| Formula | Space group | Method | Remark | Result | measured |
|---|---|---|---|---|---|
| BaNiNp₂S₄ | Cmcm, No. 63 | r2SCAN | - | EF-referenced center of mass of the occupied Np 5f partial DOS -0.93 eV; S 3p orbital occupancy per atom 4.7; EF-referenced center of mass of the occupied S 3p partial DOS -4.34 eV | - |
| Li₆O₇Sn₂ | P1̄, No. 2 | r2SCAN | - | density of states effective mass for electrons 0.46 m_0; NC (300 K) 8e+18 cm⁻³; energy separation to the next conduction band 2.68 eV; hole mass 3.5 m_0; hole DOS mass mdh 6.9 m_0; VB effective density of states at room temperature 4.6e+20 cm⁻³ | - |
| Ga₂InMoO₆ | C2/c, No. 15 | r2SCAN+U | - | ΔEf -2.04 eV/atom | - |
| Ca₆GaZn₅ | Cmmm, No. 65 | r2SCAN | - | imaginary part of the interband dielectric function at 3 eV 5.8; imaginary part of the interband dielectric function at 5 eV 4.9 | - |
| Ca₂O₆SrTe | P2₁/c, No. 14 | r2SCAN | - | average volume per atom 13.9 Å3/atom | - |
| Nd2MgSnO6 | P21/c | r2SCAN shifted to the HSE06 gap | - | refractive index approximately perpendicular to (001) at a wavelength of 589 nm 1.98; refractive index at 589 nm for light polarized along b 2.01; principal refractive index at 589 nm (6° from a) 2.02 | - |
| R-Nb2O5 | C2/m | r2SCAN | - | VB1–VB2 splitting 0.06 eV | - |
| CSn₃Y₅ | P6₃/mcm, No. 193 | r2SCAN | - | mean atoms-in-molecules (AIM) basin volume for Y 17.1 Å^3; mean atoms-in-molecules (AIM) basin volume for Sn 41.0 Å^3; mean atoms-in-molecules (AIM) basin volume for C 19.6 Å^3 | - |
| CoNiPtTa | Pmmm, No. 47 | r2SCAN | - | electronic density of states at the Fermi level N(EF) 0.18 per eV per atom | - |
| Ca5VO6 | C2/m | r2SCAN+U | - | V 3d orbital occupancy per atom 3.5; occupied V 3d band centre relative to the VBM -0.91 eV; O 2p orbital occupancy per atom 5.4; occupied O 2p band centre relative to the VBM -3.48 eV | - |
| Ba₂Bi₂SSc₂ | I4/mmm, No. 139 | r2SCAN | - | ⟨μ_spin(Sc)⟩ including induced moments 0.64 Bohr magnetons | - |
| Pd2ZrIn | Fm-3m | r2SCAN | metallic, and in good metals electrons carry most of the heat | ratio of bulk modulus to shear modulus 4.26; longitudinal elastic wave velocity (vl) 4.52 km/s; transverse sound velocity 1.91 km/s; average speed of sound 2.16 km/s; TD 246 K; minimum lattice thermal conductivity 0.68 W/(m·K) | Debye temperature 221 K (polycrystal, calorimetric, T^3 term of low-temperature heat capacity in 5 kOe) |
| Pt₃Sc₃Zn₂ | P6₃/mcm, No. 193 | r2SCAN | - | reflectance dip wavelength 460 nm; reflectivity at the dip 43 % | - |
| Fr2Ba2(CO3)3 | I213 | r2SCAN | - | Ba 5p orbital occupancy per atom 5.9; occupied Ba 5p band centre relative to the VBM -10.61 eV; C 2p orbital occupancy per atom 1.4; occupied C 2p band centre relative to the VBM -5.73 eV; O 2p orbital occupancy per atom 4.9; occupied O 2p band centre relative to the VBM -2.82 eV | - |
| C₁₄H₁₄CuN₄O₆ | P1̄, No. 2 | r2SCAN+rVV10 | - | G-modulus 7.2 GPa; Young's modulus (Y) 18.8 GPa; negative ratio of transverse to axial strain 0.31; crystal density 1.74 g/cm^3; inverse volume compressibility 12.1 GPa; universal anisotropic index 12 | - |
| Pt₂Y₅ | C2/c, No. 15 | r2SCAN | - | average volume per atom 27.3 Å3/atom | - |
| ZnMnRuO6 | P42nm | r2SCAN+U | - | average electron effective mass 5.90 m_0 | - |
| CuF₂O₆S₂ | P1̄, No. 2 | r2SCAN+U+rVV10 | - | minimum S–O interatomic distance 1.43 angstrom; minimum S–F interatomic distance 1.56 angstrom; minimum Cu–O interatomic distance 1.97 angstrom | - |
| Chevrel-phase BaMo₆S₈ | - | r2SCAN | - | Ba 5d PDOS at EF (states/eV/Ba atom) 0.046; Mo 4d PDOS at EF (states/eV/Mo atom) 0.37; S 3p PDOS at EF (states/eV/S atom) 0.12 | - |
| Li₄Mn₅O₁₀ | P1̄, No. 2 | r2SCAN+U | - | ΔEf -2.11 eV/atom | - |
| AcSSe | P2₁/c, No. 14 | r2SCAN+rVV10 | - | average Bader charge of Ac 2.04 e; average Bader charge of Se -0.66 e; average Bader charge of S -1.38 e | - |
| AgMg₂Ni | P4/mmm, No. 123 | r2SCAN | - | average Bader charge of Mg 1.55 e; average Bader charge of Ni -1.85 e; average Bader charge of Ag -1.26 e | - |
| SrMgRhSn2 | P4/nmm | r2SCAN | - | reflectance dip wavelength 400 nm; reflectivity at the dip 35 % | - |
| Ga₅Mn₂Y | I4/mmm, No. 139 | r2SCAN | - | Y 4d orbital occupancy per atom 2.5; EF-referenced center of mass of the occupied Y 4d partial DOS -2.60 eV; Mn 3d orbital occupancy per atom 5.7; EF-referenced center of mass of the occupied Mn 3d partial DOS -2.70 eV; Ga 4s orbital occupancy per atom 1.1; EF-referenced center of mass of the occupied Ga 4s partial DOS -6.43 eV | - |